Formula & Symmetry & System & Functional & Remark & Total magnetic moment per atom [μB per atom] & measured \\
\hline
orthorhombic PdNi₆ & No. 71 & ε_biax = +1.6% in the (010) plane & GGA-PBEsol & - & 0.60 & - \\
orthorhombic Co₂NiAgAl₄ & No. 47 & uniaxial strain ε = -1.5% along [100] & GGA-PBEsol & - & 0.11 & - \\
CoInNi & P3m1 & - & revPBE & - & 0.00 & - \\
hexagonal Mn₃Fe₃Cd₂ & No. 187 & - & DFT-LDA & - & 0.86 & - \\
monoclinic TiNbO₄ & No. 14 & - & GGA-PBE & - & 0.14 & - \\
B20 MnSi & No. 198 & ε_biax = -1.5% in the (001) plane & GGA-PBE & - & 0.48 & unstrained MnSi (cubic B20, P213): saturation moment per atom = 0.2 μB (single crystal, SQUID magnetometry) \\
tetragonal Sr₂FeTl₂O₆ & No. 139 & - & PBE+U & - & 0.00 & - \\
cubic PdFe & No. 221 & - & AM05 & not the ground state & 1.70 & PdFe (disordered fcc, Fm-3m): saturation moment per atom = 1.5 μB (298 K, atomically disordered) \\
tetragonal Mn₂Ir₃Ni₃ & No. 99 & - & GGA-PBEsol & - & 0.78 & - \\
B35 FeGe & - & ferromagnetic (0001) planes stacked antiferromagnetically & r2SCAN meta-GGA & - & 0.00 & FeGe (B20, P213): saturation moment per atom = 0.5 μB (bulk, field-saturated helimagnet) \\
PbVO3 & P4mm & spins alternating (100) planes & GGA-PBEsol & - & 0.00 & - \\
orthorhombic VFe & No. 65 & - & GGA-PBEsol & - & 0.00 & VFe (Pm-3m): net moment = 0.41 μB/atom (roughly) \\
tetragonal EuCo₂Si₂ & No. 139 & ε_biax = -2% in the (001) plane & GGA-PBE & - & 1.36 & - \\
hexagonal LaRh₃Co₃Sn₄ & No. 187 & - & GGA-PBE & - & 0.00 & - \\
hexagonal RuPBr & No. 187 & pressure: 1 GPa & DFT-LDA & - & 0.31 & - \\
rhombohedral HfFe₃ & No. 166 & - & r2SCAN meta-GGA & - & 1.62 & - \\